CuAlGeSe4 (I-4): theory against experiment

Lattice constant c. Calculations give 10.65 Å with PBEsol. Experiment gives 10.682 Å (295 K, powder X-ray diffraction).

Lattice constant a. Calculations give 5.465 Å with PBEsol. Measurements give 5.565 Å (295 K, powder X-ray diffraction).